AlB2-type zirconium boride by BLYP → isotropic shear modulus 205 GPa, isotropic Young's modulus 470 GPa, isotropic Poisson's ratio 0.146, elastic constant C11 514 GPa, elastic constant C12 62.6 GPa, elastic constant C13 113 GPa [experimental value: shear modulus = 225 GPa (298 K, common value for TiB2, ZrB2 and HfB2), Young's modulus = 450 GPa (ceramic), Poisson's ratio = 0.144 (AlB2 type), C11 = 568 GPa (hexagonal), C12 = 56.9 GPa (single crystal, 300 K), C13 = 120.5 GPa (single crystal, 300 K)]
CeRhIn₅ (P4/mmm, No. 123) by MS2 → formation energy -0.5 eV per atom